Simulation summary

With HSE06+D3, we obtain for GeSe3 (Pbcm) a heat of formation of -0.1 eV/atom.
Calculations on KHTe (Pbca) with HSE06+D3 yield a heat of formation of -0.6 eV/atom.
With r2SCAN+rVV10, we obtain for Bi5Nd10O11 (I4/m) a heat of formation of -2.8 eV/atom.
Calculations on V13O16 (Cm) with r²SCAN yield a heat of formation of -2.4 eV/atom.
Calculations on Cu2BaO4 (Fmmm) with HSE06+D3 yield a heat of formation of -1.2 eV/atom.
With r²SCAN, we obtain for rutile niobium dioxide a heat of formation of -2.7 eV/atom. Measurements on NbO2 (P42/mnm) find a formation enthalpy of -797 kJ/mol, or -2.75 eV/atom (rutile type).
With r²SCAN, we obtain for Ba2K3N (P-3m1) a heat of formation of -0.2 eV/atom.
With r²SCAN, we obtain for Sc4GeS3 (P4/mmm) a heat of formation of -1.8 eV/atom.
Calculations on HfNb2C3 (P-3m1) with r²SCAN yield a heat of formation of -0.8 eV/atom.
Calculations on TcSc2LuC4 (Immm) with r²SCAN yield a heat of formation of -0.5 eV/atom.
With r²SCAN, we obtain for Nb2Zr3Ca5C4O6 (R-3m) a heat of formation of -2.2 eV/atom.
With r²SCAN, we obtain for Ba2YGaO5 (P21/c) a heat of formation of -3.0 eV/atom.
Calculations on NiMgO2 (R-3m) with r2SCAN+U+rVV10 yield a heat of formation of -2.1 eV/atom.
With r²SCAN, we obtain for RuBa4H10 (Cmmm) a heat of formation of -0.6 eV/atom.
Calculations on B2 PtSc (Pm-3m) with revTPSS yield a heat of formation of -1.2 eV/atom. As measured, PtSc (Pm-3m) has a formation enthalpy of -209.6 kJ/mol.
With r2SCAN+rVV10, we obtain for Sn2MgCaSb4 (R-3m) a heat of formation of -0.2 eV/atom.